First-principles data

| Formula | Space group | Case | Method | Remark | Result | measured |
|---|---|---|---|---|---|---|
| ordered GeS0.5Se1.5 | P3m1 | Sb_{Se} defect (site 1 of 3), 1 out of 12 | PBE+D3(BJ) | - | DOS near E_F (about ±0.4 eV) 0.343 states/eV per atom | - |
| ordered In0.5Ga0.5S | P63mc | free-standing 2D crystal, 2-layer | r²SCAN+D3(BJ) | doubtful | E_vac − E_VBM 6.65 eV | - |
| FeNi | P-6m2 | - | PET-OMat-S (machine-learned potential) | - | V/N 10.4 A^3/atom | FeNi (P4/mmm): volume = 11.49 Å³/atom (diffraction) |
| S2Se2TaW | P3m1 | P_{S} defect (next to 3 W), 1 out of 8 | PET-MAD-S 1.6 (machine-learned potential) | doubtful: it includes the strain energy of another functional's geometry | ΔE_sub 1.50 eV | - |
| SnCuO2 | P4mm | - | LDA | - | V/N 14.9 A^3/atom | - |
| Ba5S12Sr3Zn4 | Pm | - | PET-MAD-S 1.6+D3(BJ) (machine-learned potential) | - | E_form -2.07 eV per atom | - |
| ferroelectric lithium metaniobate | - | - | PBEsol | - | bulk elastic modulus 116 GPa | bulk modulus = 115.4 GPa (single crystal, 298 K, constant E, Reuss value from measured single-crystal elastic constants) |
| delafossite CuO2Y | R-3m | (11-20) face, thickness t = 3.5 Å | PBEsol | - | E_vac − E_VBM 4.79 eV | - |